DFT results

cubic GaOsMoLi [F-43m, #216] by HSE → V/N 13.6 Å^3/atom
triclinic Al6N2P2SbAs [P1, #1] by HSE → V/N 17.8 Å^3/atom
tetragonal SnNi2Au [P4/mmm, #123] by r²SCAN → V/N 14.4 Å^3/atom
orthorhombic InAlBaSe2Te2 [Ama2, #40] by vdW-DF3-opt1 → V/N 32.8 Å^3/atom
tetragonal Nb2W2GeSi7 [P4mm, #99] by HSEsol → V/N 13.9 Å^3/atom
HfIr2 [Cmmm] by MACE-MPA-0 (machine-learned potential) → V/N 16.3 Å^3/atom
vacancy-ordered double perovskite TiCs2Cl6 by GGA-PBEsol → V/N 29.4 Å^3/atom [measured: volume = 29.64 Å³/atom (diffraction)]
Sc4PSb3 [Cmmm] by GGA-PBEsol → V/N 22.8 Å^3/atom
orthorhombic VMo3 [Cmcm, #63] by MACE-MPA-0 (machine-learned potential) → V/N 15.2 Å^3/atom
rhombohedral PdSrH6 [R-3m, #166] by GGA-PBEsol → V/N 9.9 Å^3/atom
monoclinic Hg5ZnSe2Te4 [Cm, #8], at a pressure of 2 GPa by r²SCAN → V/N 30.9 Å^3/atom
orthorhombic SiSSe [Cmmm, #65], at a pressure of 4 GPa by rev-vdW-DF2 → V/N 21.2 Å^3/atom
monoclinic Sc6Sb2PS3 [C2/m, #12] by r2SCAN+SOC → V/N 20.4 Å^3/atom
CsK2F3 [P-3m1] by GGA-PBEsol → V/N 21.1 Å^3/atom
In3P2As [P3m1] by GFN1-xTB (tight binding) → V/N 27.0 Å^3/atom
K2YBiSe3S [Pm] by GGA-PBEsol → V/N 28.2 Å^3/atom
Bi3SbO2Te4 [Cm] by r²SCAN → V/N 29.7 Å^3/atom
trigonal SnNbS2Se2 [P-3m1, #164], -2.4% equibiaxial strain in (0001) by rVV10 → V/N 22.4 Å^3/atom
tetragonal Mg2SrBaSi2 [P4mm, #99] by PET-OMat-S (machine-learned potential) → V/N 27.3 Å^3/atom
trigonal MoSiC2 [P3m1, #156] by GGA-PBEsol → V/N 11.4 Å^3/atom
GeSi2 [P-3m1] by r²SCAN → V/N 20.9 Å^3/atom
rhombohedral NbKO3 [R3m, #160], +1% equibiaxial strain in (11-20) by GGA-PBEsol → V/N 13.0 Å^3/atom [measured: unstrained NbKO3 (P4mm): volume = 12.98 Å³/atom (diffraction)]
cubic WLaBaKO6 [F-43m, #216] by HSE → V/N 15.8 Å^3/atom
cubic InAgZr6 [Pm-3, #200] by r²SCAN → V/N 21.8 Å^3/atom
monoclinic HfNa2Br6 [C2/m, #12] by GGA-PBEsol → V/N 30.3 Å^3/atom
monoclinic Pb2K4S2TeSe [Pm, #6] by GGA-PBEsol → V/N 36.9 Å^3/atom
trigonal NaGeO6I [P312, #149] by LAK → V/N 12.3 Å^3/atom
NiSnO3 [R-3] by B3LYP → V/N 11.4 Å^3/atom
monoclinic Ga4SrS7 [C2/c, #15] by vdW-DF2 → V/N 26.5 Å^3/atom
CoRu3Sn8 [P422] by HSE → V/N 18.9 Å^3/atom
monoclinic Ti2Zr2Se7S [Cm, #8] by HSE06+D3(BJ) → V/N 21.7 Å^3/atom
Cd3ZnS4 [I-42m] by HSE → V/N 24.0 Å^3/atom